In the lab, Ru2LaSi2 (I4/mmm) shows a = 4.22, c = 9.951 Å (diffraction). According to PBEsol, tetragonal Ru2LaSi2 (space group I4/mmm) has a calculated density of 7.596 g/cm^3, an average nearest-neighbor distance of 2.545 Å, a lattice parameter along the a axis of 4.197 Å, a lattice constant c of 9.857 Å and an average of the 4 shortest interatomic distances from the Ru site of 2.372 Å.